Formula & Symmetry & Case & Theory & Remark & Result & experiment \\
\hline
titanium tin oxide TiSn$_3$O$_8$ & Pc & carriers: electrons & HSE06 with spin-orbit coupling where it matters, at 300 K & - & n-type DOS effective mass m$_d$* at the HSE06 level 0.58 m_e & - \\
Sr4GeSiB4O14 & P1 & - & DFT-HSE06 & - & computed minimum direct band gap 6.10 eV & - \\
Cu3Rh4O8 & R-3m & - & DFT-r2SCAN & - & G 41 GPa; elastic modulus 113 GPa & - \\
(NO)(PF$_6$) & Pa$\bar{3}$ & - & DFT-HSE06 & - & computed band gap 4.70 eV & - \\
K$_2$CdPb intermetallic & Cmcm & - & r²SCAN+rVV10 & - & atomic volume 37.5 Å³ per atom & K2CdPb (Ama2): volume 38.04 Å³/atom (diffraction) \\
Cs3Ag2GaS4 & P21/c & - & r²SCAN+rVV10 & - & compression modulus 21 GPa & - \\
cesium nickel oxide CsNiO$_2$ & P622 & - & r²SCAN+U & - & maximum local magnetic moment 0.82 μ_B; volume magnetization μ$_{0M}$ 0.00 T; energetic preference for ferromagnetism over the lowest-lying alternative ordering -4 meV per magnetic atom & - \\
Ga3N2O2F11 & P-1 & (001) surface & r²SCAN+rVV10 & - & ionization potential 8.01 eV & - \\
YbCo$_2$Al$_9$ intermetallic & P6/mmm & - & DFT-r2SCAN & - & G 62 GPa; elastic modulus 152 GPa & - \\
BiRh$_2$AsTe$_2$ & P2$_1$ & - & r²SCAN+rVV10 & - & heat of formation -0.46 eV atom⁻¹ & - \\
Cu$_4$SiS$_5$ & I$\bar{4}$ & - & DFT-r2SCAN & - & transparency bandwidth above the lowest plasmon energy 0.00 eV; photon-energy span of the hyperbolic band 0.00 eV; C* 18; CIE 1976 lightness (L*) 37; CIELAB red–green component -15; b* (yellowness/blueness) -9 & - \\
Be$_2$Si$_3$CN$_4$ & I$\bar{4}$m2 & - & MPB, on r²SCAN with the gap of HSE06 & - & min. wavelength for anomalous dispersion (negative β$_2$) in a waveguide 488 nm & - \\
tin phosphide Sn$_3$P$_4$ & P$\bar{4}$3m & (1 0 0) facet & DFT-r2SCAN & - & ionization potential 5.24 eV & - \\
Zr3N4 & Fd-3m & - & DFT-HSE06 & - & total magnetic moment per atom 0.00 μ_B/atom & - \\
cesium zinc tin telluride Cs$_2$ZnSnTe$_4$ & I$\bar{4}$2m & temperature: 300, mass of: Cs, mass: 204.4 & Boltzmann equation in r²SCAN+rVV10, with Cs's mass set to 204.4 & - & off-diagonal share of the phonon thermal conductivity at 300 K from r2SCAN Boltzmann transport with one atomic species assigned a different mass 5.20 %; relative weight of four-phonon processes in the scattering of heat-conducting phonons at 300 K after changing the mass of one atomic species (r2SCAN Boltzmann transport) 10.9 %; mean free path above which phonons carry half of the heat at 300 K (Boltzmann transport equation, r²SCAN, altered mass for one element) 12.9 nm; r2SCAN phonon thermal conductivity in the a direction at 300 K from Boltzmann transport theory with one element's mass artificially altered 0.69 W/(m K); κ$_l$,b (300 K, BTE, r2SCAN, mass substitution on one element) 0.69 W/(m K); c-axis lattice thermal conductivity at 300 K from the Boltzmann transport equation in r2SCAN with the atomic mass of one element altered 1.84 W/(m K) & - \\
lithium manganese fluoride LiMnF$_3$ & P$\bar{3}$c1 & - & r²SCAN+U & the magnetic order is undecided & total magnetic moment per atom 0.00 μ_B/atom & - \\